Simulation summary

[DFT-r2SCAN] Li2Ba2ZrS5 (C2/m), +0.5% biaxial strain in the (001) plane (remark: without LO-TO splitting): highest zone-center phonon = 450 cm-1
[DFT (LDA)] InN (F4̄3m) (remark: without LO-TO splitting): highest zone-center phonon = 469 cm-1 [measured: InN (F-43m): highest zone-centre phonon = 457 cm⁻¹ (film, Raman scattering)]
[DFT-r2SCAN] Fe₂AlSi (P4/mmm), under biaxial strain of -2.4% in the (100) plane (remark: without LO-TO splitting): highest zone-center phonon = 431 cm-1
[DFT-PBEsol] inverse perovskite Ce₃InN (remark: without LO-TO splitting): highest zone-center phonon = 377 cm-1
[DFT-HSE06] Ca₂HgGe (Fm3̄m) (remark: without LO-TO splitting): highest zone-center phonon = 181 cm-1
[DFT-PBEsol] CsPbBr₃ (R3̄c), under biaxial strain of -3% in the (0001) plane (remark: without LO-TO splitting): highest zone-center phonon = 164 cm-1
[DFT-PBEsol] defect stannite ZnGa₂Se₄ (remark: without LO-TO splitting): highest zone-center phonon = 268 cm-1 [measured: ZnGa2Se4 (alloy, I-42m): highest zone-centre phonon = 260.4 cm⁻¹ (room-temperature Raman)]
[DFT-PBEsol] ScAl₃C₃ (P6₃/mmc) (remark: without LO-TO splitting): highest zone-center phonon = 786 cm-1
[DFT-PBEsol] RbLiBr2 (Immm), +1.5% uniaxial strain along [100], other dimensions held (remark: without LO-TO splitting): highest zone-center phonon = 365 cm-1
[PBE0] Na2AgCl3 (Immm), +1% biaxial strain in the (001) plane (remark: without LO-TO splitting): highest zone-center phonon = 169 cm-1
[PET-OMat-S (machine-learned potential)] Ti2Rh4SiGe (Cmmm), +0.75% biaxial strain in the (001) plane (remark: without LO-TO splitting): highest zone-center phonon = 321 cm-1
[DFT-r2SCAN] Rh₃Ru (Pm3̄m), constrained to the Rh₃Co lattice (remark: without LO-TO splitting): highest zone-center phonon = 234 cm-1
[r²SCAN+D3(BJ)] In₄SSeTe₄ (Pm) (remark: without LO-TO splitting): highest zone-center phonon = 256 cm-1
[DFT-r2SCAN] MnFe₂ZnN (P4/mmm), under biaxial strain of +1% in the (110) plane (remark: without LO-TO splitting): highest zone-center phonon = 719 cm-1
[DFT-r2SCAN] CaCl2 (P42/mnm) (remark: without LO-TO splitting): highest zone-center phonon = 253 cm-1
[DFT-PBEsol] BaAg₃In (I4mm) (remark: without LO-TO splitting): highest zone-center phonon = 154 cm-1
[DFT-PBEsol] Ti₃Ir₂NiAl₃ (P6̄2m), under biaxial strain of +4.5% in the (0001) plane (remark: without LO-TO splitting): highest zone-center phonon = 325 cm-1
[HISS] beta-HfMo2O8 (C2/c) (remark: without LO-TO splitting): highest zone-center phonon = 1110 cm-1
[HISS+SOC] NaBiHf₂O₆ (Imm2), -2% [001] uniaxial strain (remark: without LO-TO splitting): highest zone-center phonon = 831 cm-1
[DFT-PBEsol] HgY (Pm3̄m) (remark: without LO-TO splitting): highest zone-center phonon = 101 cm-1
[DFT-PBEsol] Ti₂Ir (I4/mmm) (remark: without LO-TO splitting): highest zone-center phonon = 359 cm-1
[HSE12s] MoRuGe (P-6m2) (remark: without LO-TO splitting): highest zone-center phonon = 298 cm-1
[PET-OMat-S (machine-learned potential)] Sn₂CGe (P6₃mc), under biaxial strain of -2.4% in the (101̄0) plane (remark: without LO-TO splitting): highest zone-center phonon = 513 cm-1
[PET-OMat-S (machine-learned potential)] CaSrZnN₂ (I4mm) (remark: without LO-TO splitting): highest zone-center phonon = 670 cm-1
[SevenNet-l3i5 (machine-learned potential)] Ga₃Al₂N₂P₃ (R3m) (remark: without LO-TO splitting): highest zone-center phonon = 602 cm-1
[EAM (force field)] gamma-TiCu (remark: without LO-TO splitting): highest zone-center phonon = 267 cm-1
[DFT-HSE06] CaPdAl₆ (P4/mmm), under biaxial strain of -2.4% in the (001) plane (remark: without LO-TO splitting): highest zone-center phonon = 402 cm-1
[PET-OMAD-S (machine-learned potential)] La2Pd2GaAs (P-6m2) (remark: without LO-TO splitting): highest zone-center phonon = 200 cm-1
[SevenNet-l3i5 (machine-learned potential)] SbAlPAs (R3m) (remark: without LO-TO splitting): highest zone-center phonon = 424 cm-1
[DFT-PBEsol] Sc₂ZnAl₃ (R3̄m), +1.5% biaxial strain parallel to (0001), zero out-of-plane strain (remark: without LO-TO splitting): highest zone-center phonon = 425 cm-1
[DFT-HSE06] ZrAuIn (P6₃mc) (remark: without LO-TO splitting): highest zone-center phonon = 187 cm-1
[rev-vdW-DF2] KCuCl₂ (I4̄2d) (remark: doubtful: it relaxed to a cell whose proportions differ from the given one's by over 8%; without LO-TO splitting): highest zone-center phonon = 248 cm-1